First-principles data

Compound & Symmetry & Case & Method & Remark & Result & experiment \\
\hline
Mn$_2$Pd$_3$ & I4/mmm & (105)-oriented surface & RPBE & - & work function 4.47 eV & - \\
Ba2La2Co4O11 & Pmmm & - & HSE06 & - & formation energy -2.25 eV per atom & - \\
Sr3Cu2Sc2O5S2 & I4/mmm & - & r²SCAN & no self-trapped carrier was found & hole self-trapping energy 0.00 eV & - \\
Ge$_4$SiSe$_6$ & Cc & (100)-oriented surface & r2SCAN+rVV10 & - & surface energy 0.29 J/m² & - \\
triclinic tungsten trioxide & - & - & r2SCAN+rVV10 & - & density 7.52 g/cm³; energy above competing phases -55 meV/atom; cohesive energy 6.57 eV/atom & density 7.16 g/cm³ (triclinic), cohesive energy 6.3084 eV per atom (triclinic, 0 K) \\
SrIr4In2Ge4 & I-42m & - & r²SCAN & - & volume 19.2 Å³ per atom & - \\
SrCdAl3 & I-4m2 & - & r2SCAN, from the Fermi surface & - & mean plasma frequency 4.51 eV & - \\
olivine-type CaMnGeO$_4$ & - & - & r2SCAN+U & - & density 4.08 g/cm³; energy above competing phases -16 meV/atom & - \\
fcc cobalt & - & spin-paired calculation & r²SCAN & - & volume 9.9 Å³ per atom & Co (Fm-3m): volume 11.13 Å³/atom (diffraction) \\
Hf3Sn & Cmcm & - & r2SCAN+rVV10 & - & density 12.81 g/cm³; energy above competing phases 29 meV/atom; cohesive energy 6.17 eV/atom; states at Fermi level 0.60 per eV per atom & - \\
BaAgO$_2$ & P4/mmm & neutral vacancy on the O sublattice (V$_{O}$), O-rich limit & r²SCAN & - & formation energy 1.36 eV & - \\
Aurivillius-phase SrBi2Ta2O9 & Cmc21 & Sn on Bi's site & r2SCAN, against HSE06's band edges & - & defect's donor level, below the conduction-band bottom 1.33 eV; defect's acceptor level, above the valence-band top 2.42 eV; defect's deepest level, from the nearer band edge 1.33 eV & - \\
La24YIn7O48 & Cm & (111) surface & r²SCAN & may be polar & surface energy 1.01 J/m² & - \\
Ca$_{35}$RuN$_{12}$Te$_{18}$ & P1 & - & r2SCAN+rVV10 & - & formation energy -1.51 eV per atom & - \\
rhombohedral LaGaO3 & R-3c & - & HSE06 & - & theoretical least direct gap 5.60 eV & LaGaO3 (Pnma): band gap 4.4 eV \\
Cu$_2$BeGeTe$_4$ & I$\bar{4}$2m & (102)-oriented surface & r²SCAN & - & adsorption energy of whole H2 in r2SCAN -0.06 eV & - \\
V5SiB2 & I4/mcm & (001) surface & r²SCAN & - & surface energy 3.03 J/m² & - \\
MgAg2SiTe4 & No. 121 & (1 0 2) surface plane & r²SCAN & - & surface energy 0.32 J/m² & - \\
ordered InAs$_{0.25}$P$_{0.75}$ & P$\bar{4}$3m & - & r2SCAN+rVV10 & - & volume 26.1 Å³ per atom & - \\
HfZrSb & Pnma & - & r²SCAN & - & volume 22.3 Å³ per atom & - \\
Th$_2$SiCl$_2$ & P$\bar{3}$m1 & - & r2SCAN+D4 & - & density 6.58 g/cm³; energy above competing phases -25 meV/atom; states at Fermi level 0.41 per eV per atom & - \\
RbGd2CuTe4 & Cmcm & - & HSE06 & - & theoretical least direct gap 1.47 eV; theoretical band gap with spin-orbit coupling 1.03 eV & - \\
K$_3$InAs$_2$ & Ibam & - & r2SCAN+rVV10 & - & formation energy -0.60 eV per atom & - \\
SrMg$_2$As$_2$ & P$\bar{3}$m1 & (10$\bar{1}$1)-oriented surface & r²SCAN & - & surface energy 0.56 J/m² & - \\